According to GW (G0W0 from PBEsol), PbZn4Te2Se3 [Cm] has a calculated smallest direct gap of 2.286 eV. According to LDA, In2AlNSb2 [P3m1] (external pressure of 2 GPa) has a density of states within about 0.2 eV of the Fermi level of 0.224 states/eV per atom. Experiment gives BaSe3 (P-421m) a band gap of 1.6 eV (powder, optical absorption edge). According to DSH+SOC, BaSe3 [Aea2] has a calculated band gap of 1.8 eV. According to r2SCAN+D3(BJ)-ATM, YAlO3 [R-3] has a calculated smallest direct gap of 5.397 eV. According to LDA, Ti4SnGeAs2Te4 [I-42m] (remark: doubtful: the cell and its end members may not have kept one structure) has an energy of mixing from Ti2GeAsTe2 and Ti2SnAsTe2 in the P-4m2 structure of 5.369 meV/atom. According to vdW-DF-cx, GaAl3N2As2 [P3m1] (remark: doubtful: it includes the strain energy of another functional's geometry) has an energy of formation of -0.5 eV/atom. According to DD-PBE0, SrAlInSnO6 [R3] has a calculated smallest direct gap of 4.662 eV. According to PET-OMAD-S (machine-learned potential), Ba2SrAs2 [P-3m1] (ε_biax = +1.5% in the (0001) plane, all other strains zero) (remark: without LO-TO splitting) has a top optical phonon of 135 cm-1.